With SevenNet-l3i5 (machine-learned potential), we obtain for Hg8S7Se (P3m1, trigonal) a Hill-averaged shear modulus GH of 13.35 GPa, a Hill Young's modulus EH of 36.67 GPa, a C11 of 67.31 GPa, a C12 of 41.58 GPa, a C13 of 35.45 GPa and a C33 of 73.68 GPa.
Calculations on Al2PAs (Pmn21) with GFN1-xTB (tight binding) yield a Hill-averaged shear modulus GH of 33.41 GPa and a Hill Young's modulus EH of 86.26 GPa.
With PBE, we obtain for HgKSb (P6_3/mmc, hexagonal) (remark: doubtful: the smearing may have much effect on the result) a Hill-averaged shear modulus GH of 10.72 GPa, a Hill Young's modulus EH of 27.42 GPa, a C11 of 58.96 GPa, a C12 of 32.25 GPa, a VRH Poisson's ratio of 0.279 and a vL (polycrystal) of 2.522 km/s.
With non-SCC DFTB (tight binding), we obtain for α-quartz SiO2 (P3221) a Hill-averaged shear modulus GH of 34.99 GPa, a Hill Young's modulus EH of 71.22 GPa, a C11 of 73.55 GPa, a C12 of 2.02 GPa, a C13 of 0.59 GPa and a C33 of 68.29 GPa. Experiment gives SiO2 (P3221) a shear modulus of 45 GPa (quartz), a Young's modulus of 76 GPa (quartz, single crystal, whisker, tensile along whisker axis), a C11 of 86.74 GPa (α-quartz, 298 K, constant electric field), a C12 of 6.7 GPa (quartz, single crystal), a C13 of 11.91 GPa (quartz, single crystal, constant electric field) and a C33 of 105.3 GPa (α-quartz, single crystal).
Calculations on aluminium nitride (AlN) (F-43m, cubic) with PBEsol yield a Hill-averaged shear modulus GH of 119.0 GPa, a Hill Young's modulus EH of 298.3 GPa, a C11 of 287.5 GPa, a C12 of 158.6 GPa and a C44 of 179.2 GPa. Experimentally, AlN (P63mc) has a shear modulus of 131 GPa (ceramic, average over several tests, plate impact tests) and a Young's modulus of 330 GPa (substrate ceramic).
With PET-MAD-S 1.6 (machine-learned potential), we obtain for Cd6SeTe5 (P-3m1) a Hill-averaged shear modulus GH of 25.63 GPa, a Hill Young's modulus EH of 65.96 GPa, a C11 of 84.38 GPa, a C12 of 34.08 GPa, a C13 of 35.81 GPa and a C33 of 83.29 GPa.
With r2SCAN, we obtain for Mg2Si (Fm-3m) a Hill-averaged shear modulus GH of 51.28 GPa, a Hill Young's modulus EH of 119.0 GPa, a C11 of 128.6 GPa, a C12 of 23.38 GPa and a C44 of 50.41 GPa. As measured, it has a shear modulus of 47.6 GPa (single crystal, isotropic average of measured single-crystal elastic constants), a Young's modulus of 120 GPa (antifluorite), a C11 of 121 GPa (300 K), a C12 of 22 GPa (300 K) and a C44 of 46.4 GPa (sound velocities).
With SevenNet-0 (machine-learned potential), we obtain for Ag5In3O4 (C2/m, monoclinic) a Hill-averaged shear modulus GH of 8.67 GPa, a Hill Young's modulus EH of 24.46 GPa, a VRH Poisson's ratio of 0.411, a vL (polycrystal) of 2.929 km/s, a polycrystalline shear wave velocity of 1.137 km/s and a Debye characteristic temperature from elastic data of 142.4 K.
Calculations on GaInSe3 (R32, rhombohedral) with MACE-MPA-0 (machine-learned potential) yield a Hill-averaged shear modulus GH of 6.65 GPa, a Hill Young's modulus EH of 19.23 GPa, a C11 of 84.52 GPa, a C12 of 67.05 GPa, a C13 of 36.45 GPa and a C33 of 83.96 GPa.
With PET-OMat-S (machine-learned potential), we obtain for PtIrNi2Si2 (P3m1) a Hill-averaged shear modulus GH of 53.36 GPa, a Hill Young's modulus EH of 144.6 GPa, a C11 of 303.6 GPa, a C12 of 169.0 GPa, a C13 of 127.2 GPa and a C33 of 162.0 GPa.
Calculations on Al3In2P4As (R3m, rhombohedral) with GFN1-xTB (tight binding) yield a Hill-averaged shear modulus GH of 26.81 GPa, a Hill Young's modulus EH of 70.93 GPa, a C11 of 108.3 GPa, a C12 of 50.47 GPa, a C13 of 41.09 GPa and a C33 of 119.6 GPa.
Calculations on CsCl-type CsF (Pm-3m) with PET-OMat-S+D3(BJ) (machine-learned potential) yield a Hill-averaged shear modulus GH of 9.39 GPa, a Hill Young's modulus EH of 25.31 GPa, an energy relative to the rock-salt phase of 86.90 meV atom⁻¹ and a VRH Poisson's ratio of 0.347. In the lab, CsF (NaCl structure, Fm-3m) shows a shear modulus of 9.61 GPa (polycrystal, 298 K, Voigt-Reuss-Hill average of single-crystal constants, from single-crystal elastic constants), a Young's modulus of 25.41 GPa (polycrystal, 298 K, Voigt-Reuss-Hill average of single-crystal constants, from single-crystal elastic constants) and a Poisson's ratio of 0.323 (polycrystal, 298 K, Voigt-Reuss-Hill average of single-crystal constants, from single-crystal elastic constants).
Calculations on Pb2SnTiO6 (Fm-3m) (at 3 GPa) with MACE-MPA-0 (machine-learned potential) yield a Hill-averaged shear modulus GH of 24.44 GPa, a Hill Young's modulus EH of 70.08 GPa, a C11 of 290.2 GPa, a C12 of 118.4 GPa and a C44 of 6.65 GPa.
Calculations on GaInTe2 (R3m, rhombohedral) with PBE+D3(BJ) yield a Hill-averaged shear modulus GH of 15.77 GPa, a Hill Young's modulus EH of 39.13 GPa, a C11 of 58.75 GPa, a C12 of 15.37 GPa, a C13 of 13.33 GPa and a C33 of 33.45 GPa.
Calculations on Sn6CuPd5 (P-3m1, trigonal) with SevenNet-l3i5 (machine-learned potential) yield a Hill-averaged shear modulus GH of 14.01 GPa, a Hill Young's modulus EH of 39.97 GPa, a C11 of 103.0 GPa, a C12 of 96.27 GPa, a C13 of 72.51 GPa and a C33 of 124.2 GPa.
Calculations on Ir2CoSi6 (P-3m1, trigonal) with PET-OMat-S (machine-learned potential) yield a Hill-averaged shear modulus GH of 44.64 GPa, a Hill Young's modulus EH of 123.2 GPa, a C11 of 226.6 GPa, a C12 of 118.2 GPa, a C13 of 161.6 GPa and a C33 of 220.7 GPa.
With r2SCAN, we obtain for Ga2AlSb3 (P3m1, trigonal) a Hill-averaged shear modulus GH of 33.52 GPa, a Hill Young's modulus EH of 83.37 GPa, a C11 of 104.3 GPa, a C12 of 32.01 GPa and a C13 of 26.07 GPa.
With MACE-MPA-0 (machine-learned potential), we obtain for Pd2GeSi (P2_1/m, monoclinic) a Hill-averaged shear modulus GH of 49.85 GPa, a Hill Young's modulus EH of 132.0 GPa, a VRH Poisson's ratio of 0.324, a vL (polycrystal) of 4.784 km/s, a polycrystalline shear wave velocity of 2.439 km/s and a Debye characteristic temperature from elastic data of 326.1 K.
With PET-MAD-S 1.6 (machine-learned potential), we obtain for Al2Ga3InP6 (Cm, monoclinic) a Hill-averaged shear modulus GH of 44.97 GPa, a Hill Young's modulus EH of 113.0 GPa, a VRH Poisson's ratio of 0.257, a Vickers hardness (empirical model) of 6.790 GPa, a vL (polycrystal) of 6.113 km/s and a polycrystalline shear wave velocity of 3.497 km/s.
With PW91, we obtain for dilithium selenide (Li2Se) (Fm-3m, cubic) a Hill-averaged shear modulus GH of 23.94 GPa, a Hill Young's modulus EH of 56.12 GPa, a C11 of 60.29 GPa, a C12 of 12.63 GPa and a C44 of 24.01 GPa.
With PET-OMat-S (machine-learned potential), we obtain for HgCdMg2Te4 (Cm, monoclinic) a Hill-averaged shear modulus GH of 11.98 GPa, a Hill Young's modulus EH of 32.28 GPa, a VRH Poisson's ratio of 0.347, a vL (polycrystal) of 3.167 km/s, a polycrystalline shear wave velocity of 1.533 km/s and a Debye characteristic temperature from elastic data of 156.1 K.
Calculations on Ti2SiGe (Pmmm, orthorhombic) with PET-MAD-S 1.6 (machine-learned potential) yield a Hill-averaged shear modulus GH of 32.93 GPa and a Hill Young's modulus EH of 90.81 GPa.
Calculations on InAl2N3 (Immm, orthorhombic) with PBE yield a Hill-averaged shear modulus GH of 131.2 GPa, a Hill Young's modulus EH of 325.8 GPa, a VRH Poisson's ratio of 0.241, a vL (polycrystal) of 8.157 km/s and a polycrystalline shear wave velocity of 4.762 km/s.
With PBE+D3(BJ), we obtain for As4S3Te3 (R3m, rhombohedral) a Hill-averaged shear modulus GH of 25.28 GPa, a Hill Young's modulus EH of 63.81 GPa, a C11 of 104.5 GPa, a C12 of 40.16 GPa, a C13 of 24.66 GPa and a C33 of 49.09 GPa.